Within HSE06, Cd incorporated on the Ag sublattice (CdAg) in triclinic AuAgS2 (P-1) (1 of 9 replaced) is found to have a calculated largest energy gap near the Fermi level of 0.364 eV. Within HSE06, BaThP2O8 (C2/c) is found to have a calculated largest energy gap near the Fermi level of 7.539 eV and a calculated occupied-unoccupied gap of 7.539 eV. Within r²SCAN+D3(BJ)-ATM, Mg incorporated on the In sublattice (MgIn) (site 3 of 3) in triclinic Ga5In3P2As6 (P1) (1 of 6 replaced) is found to have a calculated largest energy gap near the Fermi level of 0.553 eV and a calculated occupied-unoccupied gap of 0.000 eV. Sr incorporated on the Ba sublattice (SrBa) (8-fold site) in orthorhombic Pd3CaBa2O6 (Fmmm) (doped with 25% strontium) was studied in HSE06, where its calculated largest energy gap near the Fermi level equals 3.087 eV and its calculated occupied-unoccupied gap equals 3.087 eV. Ge incorporated on the vanadium sublattice (Ge_V) in alpha-vanadium(V) oxide (1 of 8 replaced) was studied in TPSSh, where its calculated largest energy gap near the Fermi level equals 2.268 eV, its calculated occupied-unoccupied gap equals 2.268 eV, its cell spin magnetic moment equals 1 Bohr magnetons and its largest on-site spin moment equals 0.728 Bohr magnetons. Measurements on undoped V2O5 (Pmmn) find a band gap of 2.4 eV. A nanosheet of Mo2Se3Te was studied in HSE12s, where its calculated largest energy gap near the Fermi level equals 1.764 eV and its calculated occupied-unoccupied gap equals 1.764 eV. Within r²SCAN, a neutral Se vacancy (VSe) in rhombohedral silver aluminium selenide (AgAlSe2) (R-3m) (calculated in a cell of 28 atoms) is found to have a calculated largest energy gap near the Fermi level of 0.684 eV and a calculated occupied-unoccupied gap of 0.684 eV. As measured, undoped AgAlSe2 (I-42d) has a band gap of 2.5 eV. Within HSE06, monoclinic Cs4HClBr2 (P2/m) is found to have a calculated largest energy gap near the Fermi level of 4.193 eV and a calculated occupied-unoccupied gap of 4.193 eV. Within HSE06, S incorporated on the Se sublattice (SSe) in rhombohedral Pt2RbSe3 (R-3m) (1 of 12 replaced) is found to have a calculated largest energy gap near the Fermi level of 1.714 eV and a calculated occupied-unoccupied gap of 1.714 eV. Within mTASK, tetragonal RbCs3Br4 (I4/mmm) is found to have a calculated largest energy gap near the Fermi level of 8.521 eV and a calculated occupied-unoccupied gap of 8.521 eV. Within HISS, Al incorporated on the Ga sublattice (AlGa) in cubic PtGa2In6O8 (Fm-3m) (1 of 4 replaced) is found to have a calculated largest energy gap near the Fermi level of 2.210 eV and a calculated occupied-unoccupied gap of 2.210 eV. F incorporated on the O sublattice (FO) in trigonal lutetium oxysulfide (Lu2O2S) (P-3m1) (1 of 12 replaced) was studied in r²SCAN, where its calculated largest energy gap near the Fermi level equals 3.430 eV and its calculated occupied-unoccupied gap equals 0.000 eV. As measured, Lu2O2S (P-3m1) has an optical gap of 4.48 eV (at an unstated temperature, by diffuse reflectance, on a powder). Within r²SCAN+rVV10, BaSiP2O8 (C2/m) is found to have a calculated largest energy gap near the Fermi level of 6.157 eV and a calculated occupied-unoccupied gap of 6.157 eV. Within HISS, Ca3Ga2P4 (C2/c) is found to have a calculated largest energy gap near the Fermi level of 2.012 eV and a calculated occupied-unoccupied gap of 2.012 eV. Neutral antisite Al on the Ga sublattice (AlGa) (site 5 of 6) in triclinic AlGa6InP8 (P1) (calculated in a cell of 32 atoms) was studied in CAM-B3LYP, where its calculated largest energy gap near the Fermi level equals 3.994 eV and its calculated occupied-unoccupied gap equals 3.994 eV. Within B3LYP, Mn substituting for Mo in wolframite-type MgMoO4 (P2/c) (1 in 4) (remark: doubtful) is found to have a calculated largest energy gap near the Fermi level of 2.125 eV. In experiments on MgMoO4 (C2/m), the optical gap is 4.97 eV (the energy at which the edge's Urbach tails converge, from 100 to 500 K, by optical absorption, on a single crystal). Pb incorporated on the In sublattice (PbIn) (next to 4 P) in orthorhombic In4P3As (I212121) (doped with 6.25% lead) was studied in mTASK, where its calculated largest energy gap near the Fermi level equals 0.648 eV and its calculated occupied-unoccupied gap equals 0.000 eV. rhombohedral Ni2LiIO6 (R3) was studied in HSE06, where its calculated largest energy gap near the Fermi level equals 3.393 eV, its calculated occupied-unoccupied gap equals 3.393 eV and its largest on-site spin moment equals 1.736 Bohr magnetons. Within evGW0@r²SCAN, trigonal mercury(II) oxide (HgO) (P3221) is found to have a calculated largest energy gap near the Fermi level of 2.667 eV and a calculated occupied-unoccupied gap of 2.667 eV. When HgO (Pnma) is measured, the band gap is 2.15 eV (300 K). A neutral S vacancy (VS) (site 2 of 3) in monoclinic BaSbGaS4 (P21/m) (calculated in a cell of 28 atoms) was studied in DD-RSH-CAM, where its calculated largest energy gap near the Fermi level equals 2.779 eV and its calculated occupied-unoccupied gap equals 2.779 eV. A neutral Zn vacancy (VZn) (site 3 of 5) in trigonal Zn5Mg3S8 (P3m1) (calculated in a cell of 48 atoms) was studied in HSE06, where its calculated largest energy gap near the Fermi level equals 3.014 eV and its calculated occupied-unoccupied gap equals 0.000 eV. Within DSH, a neutral O vacancy (VO) (4-fold site) in monoclinic In2Ag2GeO6 (C2/m) (calculated in a cell of 33 atoms) is found to have a calculated largest energy gap near the Fermi level of 2.850 eV and a calculated occupied-unoccupied gap of 2.850 eV. orthorhombic Mn2Ca3O7 (Cmc21) was studied in HSE06 (remark: not the ground state), where its calculated largest energy gap near the Fermi level equals 1.895 eV, its calculated occupied-unoccupied gap equals 1.895 eV and its largest on-site spin moment equals 2.706 Bohr magnetons. Measurements on Mn2Ca3O7 (Cmc21) find a band gap of 1.29 eV (polycrystal, 295 K, diffuse reflectance). Within PBEsol, rock-salt ZnO (Fm-3m) is found to have a calculated largest energy gap near the Fermi level of 0.813 eV and a calculated occupied-unoccupied gap of 0.813 eV. Experiment gives ZnO (P63mc) a band gap of 3.2 eV (bulk).